DFT results

When Pb$_2$OSe (P2$_1$/m, no. 11) is calculated with HSE06, the computed least direct gap is 1.90 eV. We ran HSE06 on Ba2FeTaO6 (Fm-3m) and found that its computed least direct gap is 3.47 eV. When CsAl2OF5 (Imma) is calculated with HSE06, the computed least direct gap is 6.43 eV and the density is 4.12 g/cm³. We ran HSE06 on SnBaTeS (P4mm, no. 99) and found that its computed least direct gap is 0.86 eV. When TiZrPb$_2$O$_6$ (R3m, no. 160) is calculated with HSE06, the computed least direct gap is 3.94 eV, the density is 8.03 g/cm³ and the energy above competing phases is 42 meV/atom. When NaEuCl4 (P-1) is calculated with r²SCAN+rVV10, the computed least direct gap is 0.24 eV. We ran HSE06 on AlGa$_4$SbP$_4$ (Cm, no. 8) and found that its computed least direct gap is 1.58 eV, its density is 4.18 g/cm³ and its energy above competing phases is 40 meV/atom. When NaLiCO3 (P-6c2) is calculated with HSE06+D3, the computed least direct gap is 6.32 eV and the density is 2.34 g/cm³. When GaHg$_2$LiS$_4$ (I-42m, no. 121) is calculated with r²SCAN, the computed least direct gap is 1.39 eV. We ran r²SCAN+rVV10 on PbGeTeO$_6$ (P312, no. 149) and found that its computed least direct gap is 3.02 eV. When SrCdGe2O6 (R3) is calculated with HSE06, the computed least direct gap is 4.00 eV, the density is 6.10 g/cm³ and the energy above competing phases is 104 meV/atom. We ran HSE06 on LuKRbF$_5$ (C2/m, no. 12) and found that its computed least direct gap is 8.54 eV. We ran r²SCAN+rVV10 on SnBrF (P4/nmm) and found that its computed least direct gap is 2.32 eV. We ran HSE06 on TiTlRbO$_3$ (Cmcm, no. 63) and found that its computed least direct gap is 4.28 eV. We ran HSE06 on WZnSrBaO$_6$ (F-43m, no. 216) and found that its computed least direct gap is 4.60 eV. Measurements on WZnSrBaO6 (Fm-3m) find a band gap of 3.5 eV (powder, 295 K, diffuse reflectance). When YNa$_3$F$_6$ (Pc, no. 7) is calculated with HSE06, the computed least direct gap is 8.90 eV.